Computed values

SrPH (space group R3m, no. 160) | PBEsol+D3 | volume: 19.7 Å³ per atom
monoclinic Y₂O₃ (space group C2/m, no. 12), ε_[100] = +0.75%, uniaxial | PBEsol | volume: 13.5 Å³ per atom; vs lab value: unstrained Y2O3 (Ia-3): volume 14.91 Å³/atom (diffraction)
SnPbSeTe (space group Pmm2, no. 25) | rVV10 | volume: 33.2 Å³ per atom
10H-SiC (space group P3m1, no. 156), (10-10) plane strained biaxially by +1% | PBEsol | volume: 10.5 Å³ per atom; vs lab value: unstrained SiC (P3m1): volume 10.34 Å³/atom (diffraction)
InAl₃N₃Sb (space group Pm, no. 6) | r2SCAN+SOC | volume: 16.1 Å³ per atom
TaPt₃ (space group Fmmm, no. 69) | EAM (force field) | volume: 16.0 Å³ per atom; vs lab value: TaPt3 (Pmmn): volume 15.39 Å³/atom (diffraction)
AgCu₂Pt (space group I-4m2, no. 119) | PET-OMat-S (machine-learned potential) | volume: 14.3 Å³ per atom
TaTi₅C₃ (space group R3, no. 146) | r²SCAN | volume: 13.3 Å³ per atom
CsNa₂CuO₂ (space group I4/mmm, no. 139) | SevenNet-l3i5 (machine-learned potential) | volume: 18.6 Å³ per atom
ordered Hf₀.₅Zr₀.₅O₂ (space group I-4m2, no. 119) | PET-OMat-S (machine-learned potential) | volume: 14.4 Å³ per atom
Se₂S (space group C2, no. 5), (010) plane strained biaxially by +1% | rVV10 (remark: doubtful: it relaxed to a cell whose proportions differ from the given one's by over 8%) | volume: 25.9 Å³ per atom
Sr₂Bi₂O₇ (space group Imma, no. 74), (010) plane strained biaxially by -1% | HSE06 | volume: 14.8 Å³ per atom
InGaZnO₄ (space group R3m, no. 160), (11-20) plane strained biaxially by -2% | r²SCAN | volume: 11.5 Å³ per atom
KMgAuSe₂ (space group P2/c, no. 13) | r²SCAN | volume: 27.7 Å³ per atom
PtCuAl6 (space group P4/mmm) | r²SCAN | volume: 14.8 Å³ per atom
SrAuAs (space group P-6m2, no. 187) | optB88-vdW | volume: 25.6 Å³ per atom
CaLuNO (space group Pmma, no. 51) | r²SCAN | volume: 16.0 Å³ per atom
Ba3TaN3 (space group Cmcm) | PBEsol | volume: 22.5 Å³ per atom
AlB2-type MgB₂, ε_[11-20] = +1.5%, uniaxial | mBEEF | volume: 9.5 Å³ per atom; vs lab value: unstrained MgB2 (P6/mmm): volume 9.68 Å³/atom (diffraction)
CaGaIn₅ (space group P4/mmm, no. 123) | PET-MAD-S 1.6 (machine-learned potential) | volume: 25.8 Å³ per atom
Sc₂GeC (space group P6₃/mmc, no. 194) | r²SCAN | volume: 16.7 Å³ per atom
WCl3 (space group R-3c) | HSE06 (remark: doubtful: a missing or small moment may come from starting with too little spin, or none) | volume: 21.1 Å³ per atom
Co₂PdPt₅ (space group I4/mmm, no. 139), ε_[001] = -1.2%, uniaxial | r2SCAN+rVV10 | volume: 14.2 Å³ per atom
Be₂RuH₆ (space group Fm-3m, no. 225) | r2SCAN+D3(BJ) | volume: 6.0 Å³ per atom
Sc₃Ni₂Zn (space group P4/mmm, no. 123), (100) plane strained biaxially by +2.4% | PET-OMat-S (machine-learned potential) | volume: 17.2 Å³ per atom
PH₂F₃ (space group Cmcm, no. 63), pressure: 1.5 GPa | rVV10 | volume: 10.4 Å³ per atom
C15 ZrCo₂ (space group Fd-3m, no. 227), ε_[001] = +1.6%, uniaxial | MS2 | volume: 13.3 Å³ per atom; vs lab value: unstrained ZrCo2 (Fd-3m): volume 13.89 Å³/atom (diffraction)
Ga₄NP₂As (space group R3m, no. 160), pressure: 6 GPa | HSE06 | volume: 17.6 Å³ per atom
MgSnP₂ (space group I-42d, no. 122) | r2SCAN+D3(BJ)-ATM | volume: 24.7 Å³ per atom
Y2AuZnSi2 (space group P-6m2) | HSE06 | volume: 20.3 Å³ per atom
K₆O₂S (space group P-31m, no. 162), pressure: 3 GPa | LDA | volume: 24.7 Å³ per atom
InFeCl₆ (space group P-1, no. 2) | r2SCAN+rVV10 | volume: 22.5 Å³ per atom